Computed values

LiMgMn6O8 (Fm-3m); DFT-r2SCAN; density: 4.98 g/cm³; cohesive energy: 4.91 eV/atom; states at Fermi level: 0.20 per eV per atom
NaCu3S2 (P-42m), compare: mixture; LDA against the same mixture; energy in LDA above the mixture of its competing phases: 83 meV per atom
Sr3MnTa2O9 (P-3m1); r2SCAN+U+rVV10; net magnetic moment: 0.00 μB/atom
chalcopyrite BeSiAs2; DFT-r2SCAN; net magnetic moment: 0.00 μB/atom
InIrS3 (P2_1/c); DFT-r2SCAN; formation energy: -0.56 eV/atom
LiBO2 (lithium metaborate) (Pca2_1); DD-r2SCANH; excess of the least direct gap over the band gap by DD-r2SCANH: 0.30 eV
Co2PdPt (P4/mmm); DFT-r2SCAN; density: 13.05 g/cm³; energy above competing phases: 46 meV/atom; cohesive energy: 4.86 eV/atom; states at Fermi level: 0.70 per eV per atom
Rb2Co3O2(SO4)2 (C2/m); DFT-r2SCAN; volume: 21.2 Å³/atom
Cr2Ru2C (P-3m1); DFT-r2SCAN; theoretical band gap: 0.00 eV
CuMn2Cr2O8 (C2/m); DFT-r2SCAN; formation energy: -1.88 eV/atom
Ba2CuTeO6 (I4/mmm); DFT-r2SCAN; density: 6.85 g/cm³; energy above competing phases: 7 meV/atom; cohesive energy: 4.73 eV/atom
AuInSn (F-43m); DFT-r2SCAN; net magnetic moment: 0.00 μB/atom
BaNi2TeO6 (P312); r2SCAN+U; formation energy: -1.75 eV/atom
Na11Zr8Ti2S24 (C2/m); DFT-PBEsol; density: 3.25 g/cm³; states at Fermi level: 0.34 per eV per atom
(H3O)AsO3 (P2_1); DFT-r2SCAN; volume: 12.6 Å³/atom
Er2Ir6B (Cm); DFT-PBE; volume: 16.2 Å³/atom
Gd2NHCl2 (Pccm); DFT-PBE; net magnetic moment: 0.00 μB/atom
Mn2Ir4ZnGa (R-3m); PBEsol with spin-orbit coupling in second variation; anisotropy constant K in PBEsol: 18.46 MJ/m³; anisotropy energy per magnetic atom in PBEsol: 6.329 meV; orbital moment of the most magnetic atom in PBEsol: 0.099 μB
Rb4Sn3I12 (R-3); r2SCAN+rVV10; formation energy: -0.99 eV/atom
Sc(SO4)Br (Pnma); r2SCAN+rVV10; density: 3.18 g/cm³; energy above competing phases: 13 meV/atom; cohesive energy: 5.09 eV/atom
NaOH (Pnma); r2SCAN+rVV10; volume: 9.5 Å³/atom; vs observed: NaOH (P21/m): volume = 10.98 Å³/atom (diffraction)
U3SiB4 (Pmmm); DFT-r2SCAN (remark: the magnetic order is undecided); net magnetic moment: 0.00 μB/atom
P-aurous bromide; DD-r2SCANH with spin-orbit coupling; excess of the least direct gap over the band gap by DD-r2SCANH: 0.00 eV
Ta2Cr3Al15 (Fmmm); DFT-PBE; shear modulus: 81 GPa; Young's modulus: 198 GPa